Computed values

- Nd2Al3Si [#191], (20-21) face: r2SCAN work function 3.92 eV
- WC-type molybdenum phosphide, (11-22) face: r2SCAN work function 4.54 eV
- In2GeTe4 [#82]: r²SCAN+rVV10 ΔEf -0.22 eV atom⁻¹
- K4Sr(CN2)3 [#229]: r²SCAN+rVV10 theoretical band gap Eg 3.88 eV
- Cu6CrO8 [#225]: HSE06 theoretical band gap Eg 1.98 eV
- ZrTi3 [P63/mmc], (30-31) surface: r2SCAN γ_surf 1.99 J/m²
- half-Heusler lithium magnesium nitride, (111) face: r2SCAN (remark: may be polar) γ_surf 1.24 J/m²
- Rb3AsS3 [#198]: r²SCANh ΔEf -1.12 eV atom⁻¹
- Cs2CrSe3 [#63]: r2SCAN calculated density 4.49 g/cc, E_compound − E_competing phases 39 meV per atom, E_coh per atom 3.15 eV atom⁻¹, electronic DOS g(EF) 0.42 per eV per atom
- double perovskite Ba2NiMoO6: r²SCAN+U highest magnetic moment on any atom 1.72 μ_B, μ_0M_s 0.00 T, energy change from FM to the most stable non-FM ordering -14 meV per magnetic atom; vs experiment: ordered moment 2.04 μB (for Ni, by neutron diffraction, on a powder)
- MgCoO2 [#11]: r²SCAN+U total magnetic moment per atom 0.00 μ_B/atom
- MgTeO4 [#13]: r2SCAN volume 11.0 Å3/atom
- SrSnS3 [#62]: AMSET (on r²SCAN's bands) electron mobility μn in the solar cell 24.8 cm²/Vs, μp in the cell 13.3 cm²/Vs
- BiMnO(AsO4) [#2]: r²SCAN+U calculated density 6.25 g/cc, E_compound − E_competing phases -29 meV per atom
- Cs2Na2B10O17 [#15]: r²SCAN+rVV10 ΔEf -2.60 eV atom⁻¹
- B2 CaTl: r²SCAN+rVV10 total magnetic moment per atom 0.00 μ_B/atom